First-principles data

Crystal & Space group & System & Theory & Remark & Result & experiment \\
\hline
SnPtS3Se & P3m1 & +1.6% biaxial strain in the (0001) plane & GLLB-SC & - & computed energy band gap 0.92 eV & - \\
WReS$_{4}$ & - & ultrathin sheet, uniaxial Δa/a$_{0}$ = +1%, with a the shortest lattice vector & DFT-LDA & - & workfunction 4.53 eV & - \\
Gd$_{3}$WO$_{6}$Cl$_{3}$ & P6$_{3}$/m, #176 & - & PBE+U & - & volume per atom 15.2 Å^3/atom & - \\
PdNaPSe4 & I4/mcm & - & PET-OMAD-S (machine-learned potential) & - & lowest Γ-point phonon frequency excluding acoustic modes (imaginary reported as negative) 32.34 cm-1 & - \\
Pt3NiAl4 & R3 & +2% uniaxial strain along [1-100], other dimensions held & DFT (PBEsol) & - & mean nearest-neighbour distance 2.522 Å; minimum distance from Pt to its nearest neighbors 2.515 Å; longest Pt–neighbour distance in the first coordination sphere 3.088 Å & - \\
VS2 & - & sheet, +1.5% uniaxial strain along a shortest lattice vector & DFT (PBEsol) & - & mean nearest-neighbour distance 2.337 Å; thickness between the outermost atoms 2.964 Å; minimum distance from V to its nearest neighbors 2.337 Å; longest V–neighbour distance in the first coordination sphere 2.348 Å; in-plane lateral strain -0.426 % & - \\
In4TeSeS2 & - & ultrathin sheet, +2% in-plane uniaxial strain perpendicular to the shortest lattice vector & DFT (PBEsol) & doubtful & conduction band minimum below the vacuum level 4.51 eV & - \\
MgSn5O6 & P4mm & +0.75% biaxial strain in the (001) plane & r2SCAN+rVV10 & - & electron band mass 0.37 m_0 & - \\
RuPd4AlI2 & - & sheet, +2% biaxial strain in its plane & CHGNet 0.3.0 (machine-learned potential) & - & ΔE vs. the undeformed cell 4.055 meV atom⁻¹; mean in-plane 2D stress (positive = tensile) 1.492 N/m & - \\
Ag$_{2}$CuSn & Pmm2, #25 & +2% equibiaxial strain in (010) & DFT (PBE) & - & longest Ag–neighbour distance in the first coordination sphere 3.069 Å; out-of-plane strain ε$_{⊥}$ for the (010) orientation -1.942 % & - \\
ZrWZn$_{6}$ & P4/mmm, #123 & - & PET-OMat-S (machine-learned potential) & without LO-TO splitting & top zone-centre optical mode 232 cm-1 & - \\
lithium hydride & Fm-3m, #225 & -1% equibiaxial strain in (111) & MACE-MPA-0+D3(BJ) (machine-learned potential) & - & ΔE vs. the undeformed cell 0.761 meV atom⁻¹; half-trace of the in-plane stress tensor (compression negative) -1.692 GPa & - \\
WC-type niobium(III) nitride & P-6m2, #187 & - & DFT (PBE) & - & C$_{33}$ 763.1 GPa; C$_{44}$ 215.0 GPa; Hill-averaged Poisson ratio 0.223; v$_{L}$ (polycrystal) 8.592 km/s; polycrystalline shear wave velocity 5.132 km/s; Debye temperature from elastic constants 762.0 K & NbN (hexagonal epsilon-NbN, P63/mmc): Poisson's ratio 0.272 (ceramic, 300 K, ultrasonic interferometry), longitudinal speed of sound 8.77 km/s (ceramic, 300 K, ultrasonic interferometry), transverse speed of sound 4.91 km/s (ceramic, 300 K, ultrasonic interferometry), Debye temperature 738 K (ceramic, 300 K, from elastic constants, ultrasonic interferometry) \\
BaMnSb2 & I4/mmm & - & PBE0 & - & maximum spin magnetic moment on a single atom 4.295 Bohr magnetons & ordered moment 3.95 μB (for Mn, at 4 K, by neutron diffraction, on a single crystal) \\
In$_{5}$Ga$_{3}$Se$_{5}$S$_{3}$ & Pm, #6 & - & PBE+D3 & - & hole effective mass m$_{h}$* harmonically averaged over directions 0.170 m_0 & - \\
Zn$_{2}$Cd$_{4}$SeTe$_{5}$ & Pmm2, #25 & +0.8% equibiaxial strain in (010) & Stillinger-Weber (force field) & - & volume per atom 31.3 Å^3/atom & - \\